Calculated properties

When SiO<sub>2</sub> (silica) in P6<sub>2</sub>22 (+1.2% biaxial strain in the (0001) plane) is calculated with r2SCAN meta-GGA (remark: doubtful), the hole mass (harmonic mean over directions) is 2.452 m_e.
When AgFeF<sub>4</sub> in Cmmm (-1% uniaxial strain along [100]) is calculated with DFT (PBEsol), the volume is 14.0 Å³ per atom.
We ran MACE-MPA-0 (machine-learned potential) on InAl<sub>3</sub>O<sub>6</sub> in Cm (remark: without LO-TO splitting) and found that its highest zone-center phonon is 778 cm⁻¹.
When CoNi<sub>3</sub>Al<sub>4</sub> in P4/mmm (+0.75% biaxial strain in the (001) plane) is calculated with PET-OMat-S (machine-learned potential), the volume is 12.0 Å³ per atom.
When PbSnHfTiO<sub>6</sub> in F-43m is calculated with WC, the calculated band gap is 2.03 eV.
When Ag5CuSn2 in Pmm2 (-2.4% uniaxial strain along [100]) is calculated with DFT (PBE), the lattice constant a is 4.669 Å, the lattice constant b is 5.952 Å, the lattice constant c is 5.360 Å, the density is 9.368 g/cm³, the mean distance to the nearest neighbour is 2.898 Å and the shortest distance from Sn to its first shell of neighbours is 2.896 Å.
When In<sub>2</sub>GaAl<sub>2</sub>As<sub>5</sub> in R3m (-2% biaxial strain in the (11-20) plane) is calculated with DFT (PBEsol), the calculated smallest direct gap is 0.223 eV.
We ran MACE-MPA-0 (machine-learned potential) on Ba<sub>2</sub>SrHfTi<sub>2</sub>O<sub>9</sub> in Cmmm and found that its volume is 13.4 Å³ per atom.
We ran SevenNet-l3i5 (machine-learned potential) on HfGeO<sub>4</sub> (hafnium germanate) in Cmmm (+3% biaxial strain in the (001) plane, other dimensions held) and found that its lowest optical phonon at the zone centre (negative if imaginary) is 133.2 cm⁻¹.
We ran SevenNet-0 (machine-learned potential) on ZnGeO3 in Pnma and found that its volume is 9.7 Å³ per atom.
We ran DFT (PBEsol) on rhombohedral antimony in R-3m (at 3 GPa) (remark: doubtful) and found that its density of states within about 0.2 eV of the Fermi level is 0.143 states/eV per atom.
We ran r2SCAN+rVV10 on NaAlTe<sub>2</sub> in Amm2 (remark: doubtful: it includes the strain energy of another functional's geometry) and found that its formation energy is -0.55 eV per atom.
When an isolated sheet of PtSSe (+1.6% biaxial strain in its plane) is calculated with DFT (PBEsol) (remark: without LO-TO splitting), the highest zone-center phonon is 314 cm⁻¹.
We ran r2SCAN meta-GGA on ThAl in Cmcm and found that its density of states within about 0.2 eV of the Fermi level is 0.941 states/eV per atom, its mean Fermi velocity is 3.662 10⁵ m/s, its shear modulus (Hill average) is 39.83 GPa, its Young's modulus (Hill average) is 100.9 GPa, its Poisson's ratio (Hill average) is 0.267 and its longitudinal speed of sound in a polycrystal is 3.959 km/s.
We ran HSE06 hybrid DFT on PbGeSiO<sub>6</sub> in P2 (on the lattice of SnGeSiO6) and found that its calculated smallest direct gap is 3.132 eV.
We ran LAK on V<sub>6</sub>GeGa in Pm-3 and found that its magnetic moment is 0.30 μB per atom.
We ran PBE+U on AgCrS<sub>2</sub>O<sub>8</sub> in C2/m and found that its lattice constant a is 8.240 Å, its lattice constant b is 5.219 Å, its lattice constant c is 7.636 Å and its β of the conventional cell is 93.60 °.
We ran MACE-MPA-0 (machine-learned potential) on CuAl<sub>7</sub> in C2/m (at 3 GPa) and found that its volume is 15.2 Å³ per atom.
When ε-titanium hydride (+1.6% biaxial strain in the (001) plane) is calculated with DFT (PBEsol) (remark: without LO-TO splitting), the highest zone-center phonon is 1374 cm⁻¹.
In experiments on ZrN (Fm-3m), the volume is 11.99 Å³/atom (diffraction). We ran AM05 on cubic zirconium nitride and found that its volume is 11.8 Å³ per atom.
When CrNbS<sub>4</sub> in P-6m2 (at 4 GPa) is calculated with rVV10 (remark: doubtful), the density of states within about 0.2 eV of the Fermi level is 0.483 states/eV per atom.
In experiments on unstrained YNbO4 (C2/c), the volume is 12.22 Å³/atom (diffraction). When YNbO<sub>4</sub> (yttrium niobate) in P2<sub>1</sub>/c (+2.4% uniaxial strain along [001]) is calculated with DFT (PBE), the volume is 13.4 Å³ per atom.
When unstrained GaAs (F-43m) is measured, the highest zone-centre phonon is 267.5 cm⁻¹ (zone-centre TO phonon). When GaAs (gallium arsenide) (+2% biaxial strain in the (001) plane, other dimensions held) is calculated with GFN1-xTB (tight binding) (remark: without LO-TO splitting), the highest zone-center phonon is 199 cm⁻¹.
When Cu<sub>2</sub>InAlS<sub>4</sub> in I-4 (+2% biaxial strain in the (001) plane, other dimensions held) is calculated with DFT (PBE), the mean distance to the nearest neighbour is 2.354 Å, the shortest distance from Cu to its first shell of neighbours is 2.358 Å and the longest distance from Cu to its first shell of neighbours is 2.382 Å.
We ran PBE+U on NaAgVF<sub>6</sub> in P1 and found that its lattice constant a is 5.361 Å, its lattice constant b is 9.449 Å and its lattice constant c is 9.468 Å.
When MoWP2Br2 in P-6m2 is calculated with PBE+D3(BJ), the volume is 18.0 Å³ per atom.
We ran r2SCAN meta-GGA on Cu<sub>3</sub>VSe<sub>2</sub>S<sub>2</sub> in Cmm2 and found that its calculated smallest direct gap is 1.416 eV.
When NiAsVO5 in C2/c is calculated with PBE+U, the formation energy is -1.87 eV per atom.
We ran PBE+D3 on Al2SeS in P-6m2 (on the lattice of Ga2SeS) and found that its calculated smallest direct gap is 1.984 eV.
When Mg<sub>5</sub>Zn<sub>2</sub>O<sub>7</sub> in C2/m (+1.5% uniaxial strain along [010]) is calculated with r2SCAN meta-GGA, the calculated smallest direct gap is 4.417 eV.
We ran SevenNet-l3i5 (machine-learned potential) on CuGaF2Cl2 in P4mm (remark: doubtful: it includes the strain energy of another functional's geometry) and found that its formation energy is -1.30 eV per atom.
We ran WC on In<sub>2</sub>AlP<sub>2</sub>Sb in Imm2 (-2% biaxial strain in the (001) plane) and found that its energy relative to the unstrained cell is 5.947 meV/atom and its mean in-plane stress, positive in tension is -1.816 GPa.